Calculations on ordered ZnTe0.75S0.25 (P-43m) (-0.8% biaxial strain parallel to (001)) with rSCAN yield a calculated smallest direct gap of 1.585 eV.

Calculations on CuO2 (Cmcm) with MACE-MPA-0 (machine-learned potential) (remark: doubtful: it includes the strain energy of another functional's geometry) yield a formation energy of -0.20 eV/atom.

Calculations on PtSnS4 (P2/m) with HSE yield a calculated band gap of 1.35 eV.

In experiments on PbF2 (Fm-3m), the band gap is 5.84 eV (298 K, reflectance). Calculations on beta-PbF2 with GW (G₀W₀@PBE) yield a calculated smallest direct gap of 6.605 eV.